DFT results

We ran DFT (PBEsol) on 21R-SiC (+1% [0001] uniaxial strain) and found that its lattice parameter a is 3.078 Å, its lattice parameter c is 53.42 Å, its mass density is 3.190 g/cc, its average distance from each atom to its closest neighbor is 1.889 Å, its shortest Si–X distance (X in the first shell) is 1.888 Å and its longest Si–neighbour distance in the first coordination sphere is 1.908 Å. As measured, unstrained SiC (21R (ccchcch stacking), R3m) has a = 3.073, c = 52.78 Å (hexagonal axes). As measured, unstrained SiC (6H, P63mc) has a density of 3.211 g/cm³ (300 K). We ran DFT (PBE) on Ni4SmC4 [No. 86] and found that its lattice parameter a is 7.066 Å and its lattice parameter c is 3.762 Å. We ran DFT (LDA) on In2AlAs2Sb [Imm2] (-1% uniaxial strain along [001]) and found that its lattice parameter a is 4.288 Å, its unit cell dimension b is 4.314 Å, its lattice parameter c is 17.95 Å, its mass density is 5.285 g/cc, its average distance from each atom to its closest neighbor is 2.577 Å and its shortest As–X distance (X in the first shell) is 2.497 Å. We ran DFT (PBE) on Ni10HoSi2 [No. 129] and found that its lattice parameter a is 8.151 Å and its lattice parameter c is 4.662 Å. Experimentally, it has a = 8.176, c = 4.657 Å (diffraction). When willemite-II Si3N4 is calculated with DFT (PBEsol), the lattice parameter a is 6.452 Å, the mass density is 3.469 g/cc and the average distance from each atom to its closest neighbor is 1.746 Å. In experiments on Si3N4 (β, P63/m), the density is 3.2 g/cm³ (whisker). We ran DFT (PBEsol) on CdZn3SeTe3 [P3m1] (at 4.5 GPa) and found that its lattice parameter a is 4.156 Å, its lattice parameter c is 13.85 Å, its mass density is 6.174 g/cc, its average distance from each atom to its closest neighbor is 2.535 Å, its shortest Te–X distance (X in the first shell) is 2.548 Å and its longest Te–neighbour distance in the first coordination sphere is 2.691 Å. We ran DFT (PBE) on hexagonal epsilon-NbN (P63/mmc symmetry prior to optimization) and found that its lattice parameter a is 2.990 Å, its lattice parameter c is 11.25 Å, its mass density is 8.155 g/cc, its average distance from each atom to its closest neighbor is 2.216 Å and its min. NN distance for Nb is 2.205 Å. In the lab, it shows a = 2.952, c = 11.25 Å (ε (NbN I), hexagonal, X-ray powder diffraction). In the lab, NbN (δ, cubic, Fm-3m) shows a density of 8.3 g/cm³. We ran DFT (PBEsol) on Sc2PBr [P4/mmm] and found that its lattice parameter a is 4.698 Å, its lattice parameter c is 3.268 Å, its mass density is 4.623 g/cc and its average distance from each atom to its closest neighbor is 2.861 Å.